First-principles data

Task: estimate the DFT-PBE result for Bi4AsO4Br in C2/m (-1% biaxial strain in the (001) plane).
Answer: maximum first-shell Bi–neighbour separation r_max 2.430 Å and ε_⊥ (normal to the (001) plane) 0.688 %

Q: What does rigid-ion Morse (force field) give for Ca4ZnO5 in I4/m (remark: without LO-TO splitting)?
A: The highest-frequency Γ mode without LO–TO splitting is 563 1/cm.

Experimentally, Zr5Si3 (P63/mcm) has a formation enthalpy of -613 kJ/mol.
Q: What does DFT (LDA) give for Mn5Si3-type Zr5Si3 in P63/mcm?
A: The formation energy is -0.88 eV atom⁻¹.

Q: What does HSE03 give for Pb2NbTiO6 in P4/mmm?
A: The calculated bandgap energy is 0.00 eV.

Q: What does DFT-PBE give for InAlSbAs in R3m?
A: The volume per atom is 29.7 Å³/atom.

Q: What does GW (G0W0 from PBE) give for Cd2SSe in P-4m2?
A: The calculated bandgap energy is 1.57 eV.

Task: estimate the PET-OMat-S (machine-learned potential) result for Fe2Ni4GeSi in P4/mmm.
Answer: volume per atom 11.4 Å³/atom

Task: estimate the SevenNet-l3i5+D3(BJ) (machine-learned potential) result for HfGeSi4N8 in Pm.
Answer: Hill shear modulus 49.48 GPa, Hill Young's modulus E_H 136.2 GPa, Hill-averaged Poisson ratio 0.376, isotropic aggregate V_P 7.223 km s⁻¹, v_t (polycrystal) 3.216 km s⁻¹ and Debye temperature derived from elastic moduli 474.7 K

Task: estimate the DFT (LDA) result for TaNbO5 in Pmc21.
Answer: formation energy -3.02 eV atom⁻¹

Task: estimate the DFT-PBEsol result for anhydrite II (calcium sulphate).
Answer: conduction-band effective mass 0.52 m₀

Task: estimate the DFT-r2SCAN result for GaAlBi2 in P3m1 (on the lattice of GaAlSb2).
Answer: C44 19.91 GPa, Hill-averaged Poisson ratio 0.330, isotropic aggregate V_P 3.704 km s⁻¹, v_t (polycrystal) 1.864 km s⁻¹ and Debye temperature derived from elastic moduli 202.2 K

Task: estimate the PBE+U result for Cs2Cr2P2O7 in Imm2.
Answer: formation energy -2.11 eV atom⁻¹

Task: estimate the DFT-PBE result for Mn2PtNi5 in Pmmm (+1% uniaxial strain along [100]).
Answer: DOS near E_F (about ±0.2 eV) 1.040 states/eV per atom, DOS spin polarization near E_F 12.03 % and maximum site-projected spin moment 3.228 Bohr magnetons

Task: estimate the PBE+D3(BJ) result for PbSi4C7 in P-6.
Answer: unit cell dimension a 5.334 Å, c 6.533 Å, ρ 4.164 g/cc, nearest-neighbor distance averaged over all atoms 1.697 Å, minimum first-shell coordination distance d_min of Pb 2.178 Å and maximum first-shell Pb–neighbour separation r_max 2.178 Å

Task: estimate the DFT (LDA) result for TaNbAsP in Imm2 (at 2.5 GPa) (remark: doubtful).
Answer: mean Fermi speed 3.311 10⁵ m/s

Q: What does optB86b-vdW+U give for a free-standing 2D crystal of VOBr (vanadium(III) oxybromide) (+1% biaxial strain in its plane) (remark: doubtful: the run may have ended in a false, metastable or unconverged electronic or spin state)?
A: The DOS near E_F (about ±0.2 eV) is 0.689 states/eV per atom, the DOS spin polarization near E_F is 100 % and the maximum site-projected spin moment is 1.991 Bohr magnetons.

Task: estimate the DFT-PBE result for Sr2HfSnO6 in Fm-3m.
Answer: volume per atom 14.1 Å³/atom

Task: estimate the MACE-MPA-0 (machine-learned potential) result for HfNbN2 in P3m1 (remark: doubtful: it relaxed to a cell whose proportions differ from the given one's by over 8%).
Answer: formation energy -1.13 eV atom⁻¹

Q: What does WC give for TaTiSi2 in Cmmm?
A: The formation energy is -0.43 eV atom⁻¹.

Q: What does PET-OMat-S (machine-learned potential) give for SrFePt in Imma?
A: The formation energy is -0.27 eV atom⁻¹.

Experiment gives unstrained HgSe (F-43m) a volume of 28.15 Å³/atom (diffraction).
Task: estimate the DFT-r2SCAN result for zinc-blende mercuric selenide in F-43m (-1.2% biaxial strain in the (111) plane).
Answer: volume per atom 29.2 Å³/atom

Experimentally, Ni (Fm-3m) has a volume of 10.94 Å³/atom (diffraction).
Q: What does DFT-PBE give for fcc nickel?
A: The volume per atom is 10.9 Å³/atom.

As measured, LiNbO3 (R3c) has an optical gap of 3.9 eV (single crystal, 298 K, approximate, absorption edge near 320 nm, undoped, unreduced).
Q: What does DFT-PBE give for paraelectric LiNbO3 in R-3c (+3% biaxial strain in the (0001) plane)?
A: The calculated bandgap energy is 2.57 eV.

Task: estimate the DFT-HSE06 result for GeSiO4 in P21 (-2.4% biaxial strain in the (100) plane).
Answer: calculated bandgap energy 5.77 eV